1. powellite (CaMoO$_{4}$), under biaxial strain of -0.5% in the (001) plane: PBEsol volume 12.7 Å³ per atom [measured: unstrained CaMoO4 (I41/a): volume = 12.99 Å³/atom (298 K, diffraction)]
2. FeCoGa2 (P4/mmm), -3.6% uniaxial strain along [110]: MACE-MPA-0 (machine-learned potential) volume 12.2 Å³ per atom
3. Zn$_{5}$C$_{2}$Te (P-62m, #189): MACE-MPA-0+D3(BJ) (machine-learned potential) volume 16.7 Å³ per atom
4. SrCu2O2 (I41/amd), +0.8% biaxial strain in the (001) plane: PBE volume 15.4 Å³ per atom